{"compound": "Rb2K2AuICl2", "space_group": "P2/m", "method": "DFT-r2SCAN", "atomic volume [Å3/atom]": 38.8}
{"compound": "MgYScPt2", "space_group": "I-4m2", "system": "+1.5% biaxial strain in the (001) plane, other dimensions held", "method": "DFT-r2SCAN", "average DOS within approximately ±0.2 eV of the Fermi level [states/eV per atom]": 0.693, "total energy per atom referenced to zero strain [meV per atom]": 5.832, "average in-plane stress (tensile positive) [GPa]": 2.883}
{"compound": "ZnGa2SiN4", "space_group": "Pmm2", "method": "DFT-PBEsol", "formation energy per atom [eV atom⁻¹]": -0.67}
{"compound": "Pt4SnSi3S4", "space_group": "P1", "method": "OFR2", "mixing energy relative to PtSiS and PtSnS in the Pca21 structure [meV per atom]": 35.60}
{"compound": "Si2S3O", "space_group": "C2", "system": "+3% biaxial strain in the (010) plane", "method": "DFT-PBEsol", "total energy per atom referenced to zero strain [meV per atom]": 8.879, "average in-plane stress (tensile positive) [GPa]": 2.246}
{"compound": "La3Sb2Te", "space_group": "P-3m1", "method": "DFT-PBEsol", "atomic volume [Å3/atom]": 33.3}
{"compound": "Sc2RuMg", "space_group": "P4/mmm", "system": "at 1.5 GPa", "method": "DFT-HSE06", "average DOS within approximately ±0.2 eV of the Fermi level [states/eV per atom]": 0.324, "average Fermi velocity [10⁵ m/s]": 4.776}
{"compound": "B2PAs", "space_group": "P-4m2", "system": "at 12 GPa", "method": "DFT (LDA)", "atomic volume [Å3/atom]": 11.5}
{"compound": "KSnFI2", "space_group": "P21/m", "system": "-1.5% biaxial strain in the (001) plane", "method": "HSE06+D3(BJ)", "remark": "without LO-TO splitting", "top zone-centre optical mode [cm^-1]": 406}
{"compound": "KAgTe", "space_group": "P-6m2", "method": "DFT-PBEsol", "formation energy per atom [eV atom⁻¹]": -0.59}
{"compound": "HfTiSe2Te2", "space_group": "Pm", "system": "+1.5% biaxial strain in the (100) plane", "method": "r²SCAN+rVV10", "average DOS within approximately ±0.2 eV of the Fermi level [states/eV per atom]": 0.280, "total energy per atom referenced to zero strain [meV per atom]": 4.118, "average in-plane stress (tensile positive) [GPa]": 1.672}
{"compound": "Mo3TiC2Sn2", "space_group": "P3m1", "system": "on the lattice of Nb3TiC2Sn2", "method": "DFT-HSE06", "average DOS within approximately ±0.2 eV of the Fermi level [states/eV per atom]": 0.445}
{"compound": "Zr2Si2TeSe", "space_group": "P4mm", "system": "-1% biaxial strain in the (110) plane", "method": "DFT-r2SCAN", "lattice parameter along the a axis [angstrom]": 3.619, "cell length c [angstrom]": 9.417, "crystal density [g/cm³]": 5.995, "mean nearest-neighbor separation [angstrom]": 2.712, "minimum first-shell coordination distance d_min of Zr [angstrom]": 2.746, "longest Zr–neighbour distance in the first coordination sphere [angstrom]": 2.933}
{"compound": "ordered Zr0.5Ti0.5Ge", "space_group": "P2/m", "method": "r²SCAN+SOC", "average DOS within approximately ±0.2 eV of the Fermi level [states/eV per atom]": 0.379, "average Fermi velocity [10⁵ m/s]": 3.880}
{"compound": "Ca2Ag3La", "space_group": "P4/mmm", "system": "on the lattice of Ca2Mg3La", "method": "DFT-HSE06", "calculated energy gap [eV]": 0.00}
{"compound": "NaGaGeO4", "space_group": "I-4", "method": "DFT-r2SCAN", "static relative permittivity": 6.2}
{"compound": "MgBr2", "space_group": "I-42d", "system": "on the lattice of MgCl2", "method": "HSE06+BSE", "n at 589 nm including e–h interaction": 1.936}
{"compound": "Al3As2P", "space_group": "P3m1", "method": "TASK", "average electron effective mass [m_0]": 0.31}
{"compound": "AuBiTe2", "space_group": "R-3m", "method": "DFT-PBEsol", "elastic stiffness constant C13 [GPa]": 62.57, "elastic stiffness constant C33 [GPa]": 87.14, "elastic stiffness constant C44 [GPa]": 25.41, "Hill-averaged Poisson ratio": 0.385, "aggregate compressional wave velocity V_P [km/s]": 3.064, "polycrystalline shear wave velocity [km/s]": 1.327}
{"compound": "rhombohedral BaTiO3", "space_group": "R3m", "system": "+1.6% biaxial strain in the (11-20) plane, other dimensions held", "measured": "unstrained BaTiO3 (P4mm): electronic permittivity = 5.76 (approximate, square of visible refractive index 2.4); unstrained BaTiO3 (cubic): refractive index = 2.42 (single crystal, above 130 C)", "method": "DFT-PBEsol", "frequency of the lowest Γ-point optical mode (negative values denote imaginary frequencies) [cm^-1]": 147.4, "ε_∞ (isotropic average)": 5.700, "static refractive index n(0) averaged over directions": 2.387}
{"compound": "BaTiN2", "space_group": "P4/nmm", "method": "SevenNet-0 (machine-learned potential)", "frequency of the lowest Γ-point optical mode (negative values denote imaginary frequencies) [cm^-1]": 69.35}
{"compound": "ordered Mo0.75W0.25", "space_group": "Fm-3m", "method": "SOGGA", "remark": "without LO-TO splitting", "top zone-centre optical mode [cm^-1]": 233}
{"compound": "ZnTlAlSe3Te", "space_group": "P1", "method": "r²SCAN0", "calculated E_g^dir [eV]": 2.078}
{"compound": "B5PAsSb3", "space_group": "R3m", "method": "DFT-PBEsol", "hole eff. mass (directional harmonic avg.) [m_0]": 0.230}
{"compound": "NbNiSn", "space_group": "F-43m", "method": "DFT-PBEsol", "bulk modulus K [GPa]": 159}
{"compound": "Ag2CdSnS3Se", "space_group": "Cm", "method": "DFT-HSE06", "atomic volume [Å3/atom]": 25.6}
{"compound": "LiMgP", "space_group": "R-3m", "method": "SCAN+rVV10", "hole eff. mass (directional harmonic avg.) [m_0]": 0.468}
{"compound": "alpha-Si3N4", "system": "+2.25% shear strain between [0001] and [11-20]", "measured": "unstrained Si3N4 (P31c): optical gap = 5.6 eV (powder, diffuse reflectance edge)", "method": "DFT-HSE06", "calculated E_g^dir [eV]": 6.158}
{"compound": "AuAg", "space_group": "R-3m", "measured": "Ag0.5Au0.5 (alloy, Fm-3m): formation enthalpy = -0.95 kcal/mol (solid solution)", "method": "DFT-r2SCAN", "formation energy per atom [eV atom⁻¹]": -0.06}
{"compound": "BaCaBeSb2", "space_group": "Cmc21", "system": "+1.6% biaxial strain in the (100) plane, other dimensions held", "method": "DFT-r2SCAN", "calculated energy gap [eV]": 0.49}
{"compound": "TiSnPtS6", "space_group": "R3", "system": "+1.2% biaxial strain in the (0001) plane", "method": "HSEsol+SOC", "calculated E_g^dir [eV]": 1.577}
{"compound": "CoAlGe", "space_group": "P4/nmm", "method": "PBEsol+SOC", "average DOS within approximately ±0.4 eV of the Fermi level [states/eV per atom]": 0.477, "highest spin moment of any atom [μ_B]": 0.465, "largest absolute orbital contribution to an atom's magnetic moment [μ_B]": 0.023}